DFT results

A15 Ti₃Ir
functional: vdW-DF2
formation energy: -0.58 eV/atom

tetragonal Zn₃P₂S₈ (space group P4̄n2)
functional: vdW-DF3-opt2
formation energy: -0.49 eV/atom

monoclinic Li₂In₂SiS₆ (space group Cc)
functional: PBE
formation energy: -0.87 eV/atom

PbFCl-type strontium chlorofluoride
functional: LAK
formation energy: -3.70 eV/atom

cubic perovskite TlMnCl3 (space group Pm-3m)
functional: PBE
formation energy: -1.09 eV/atom

CsCl-type HfRu
functional: r²SCANh
formation energy: -0.97 eV/atom
measured: formation enthalpy = -183.6 kJ/mol, or -0.9514 eV/atom (calorimetry)

1T-tin(IV) sulfide
functional: r²SCAN+D3
formation energy: -0.52 eV/atom
measured: formation enthalpy = -36.7 kcal/mol, or -0.53 eV/atom (298 K)

tongbaite (chrome carbide)
functional: r2SCAN
formation energy: 0.00 eV/atom
measured: formation enthalpy = -92.1 kJ/mol (298 K)

monoclinic Pb₂O₃ (lead sesquioxide) (space group P2₁/c)
functional: PBE
formation energy: -0.94 eV/atom
measured: formation enthalpy = -491.7 kJ/mol (298 K)

FeO (space group Fm-3m)
functional: vdW-DF3-opt2
formation energy: -1.03 eV/atom
measured: formation enthalpy = -272 kJ/mol (wüstite, 298.15 K, actual composition about Fe0.95O)

monoclinic TlGaSe2 (space group C2/c)
functional: PBEsol
formation energy: -0.53 eV/atom

ErCl3 (space group C2/m)
functional: vdW-DF3-opt2
formation energy: -2.48 eV/atom
measured: formation enthalpy = -970 kJ/mol (298 K)

palmierite-type barium orthovanadate
functional: PBEsol
formation energy: -2.96 eV/atom

L21 Ru₂VGe
functional: BEEF-vdW, with its ensemble's spread
formation energy: -0.35 eV/atom

α-manganese(II) sulfate
functional: r2SCAN
formation energy: -1.70 eV/atom
measured: formation enthalpy = -254.6 kcal/mol, or -1.8401 eV/atom (298 K, evaluated from literature data)

langbeinite thallium cadmium sulfate
functional: vdW-DF2
formation energy: -1.35 eV/atom